First-principles data

We ran GGA-PBEsol on ordered LuTa0.5Nb0.5O4 (P2) and found that its volume is 11.7 Å³/atom. When β-Y2Si2O7 (C2/m) is calculated with GGA-PBEsol, the volume is 13.0 Å³/atom. Experimentally, Y2Si2O7 (C2/m) has a volume of 12.92 Å³/atom (280 K, diffraction). We ran TPSS on Ge2 Ta1 (I4/mcm) and found that its volume is 18.0 Å³/atom. When Ge2 Ta1 (P6222) is measured, the volume is 15.79 Å³/atom (diffraction). We ran GGA-PBEsol on Pt3 Ti5 (Cmmm) and found that its volume is 15.4 Å³/atom.